First-principles data

MoAl2 intermetallic (No. 180) by r2SCAN -> E_f -0.17 eV per atom
Ta2Fe7 intermetallic (No. 69) by r2SCAN -> magnetization M 1.68 Bohr magnetons per atom
Sr2GaSbO6 (C2/m) by r2SCAN+rVV10 -> E_f -2.54 eV per atom
Ca3Al2O6 (I4/mmm), (001) surface by r2SCAN -> ΔE_ads(H2O) at a metal/metalloid cation site -0.88 eV, ΔE_ads(NH3) at a metal/metalloid cation site -0.66 eV, adsorption energy difference (H2O minus NH3) at a metal or metalloid cation site -0.22 eV
Mg2HfIn3 intermetallic (No. 65), (010) slab by the study of adsorption in BEEF-vdW (on RPBE's structures) -> Bayesian error estimate σ for the adsorption energy of hydrogen (BEEF-vdW) 0.19 eV
Pd6B (palladium boride) (No. 15), B_i center by r2SCAN -> binding energy of a single interstitial B atom 0.90 eV, relaxation volume of one B interstitial 8.4 Å³, Δμ_tot of the cell upon incorporation of a single B atom 0.00 μ_B
Cd5TeSe4 (No. 119) by r2SCAN -> E_f -0.72 eV per atom
CuPtPSe2 (Cmc21), neutral Cu vacancy by r2SCAN -> change in total cell magnetization due to one vacancy 0.00 μ_B
Sr8Ta15NbO48 (strontium tantalum niobium oxide) (No. 1), (120) slab by r2SCAN -> surface energy 1.24 J m⁻²
layered perovskite K2ZnF4 by r2SCAN+rVV10 -> magnetization M 0.00 Bohr magnetons per atom
DyCuIn (P-62m) by r2SCAN -> density ρ 9.10 g/cm^3, energy relative to competing phases -36 meV per atom, total DOS at the Fermi energy 0.36 per eV per atom
Zr2Ni3 intermetallic (No. 43) by r2SCAN -> mean formation energy of a set of vacancies 1.65 eV
FeCo intermetallic (No. 227), dilute-limit Ni incorporation by r2SCAN -> E_sol(Ni) 0.04 eV, enthalpy of solution of Ni at saturation 0.12 eV, ΔV_rel(Ni) -1.0 Å³
TiV2C3 (titanium vanadium carbide) (No. 71) by r2SCAN -> shear modulus G 218 GPa, elastic modulus 527 GPa
zircon-type LuVO4 (I41/amd) by r2SCAN -> computed direct band gap 3.32 eV [lab value: band gap 3.76 eV (optical absorption)]
NbTe2 (niobium telluride) (No. 160) by r2SCAN+rVV10 -> E_f -0.54 eV per atom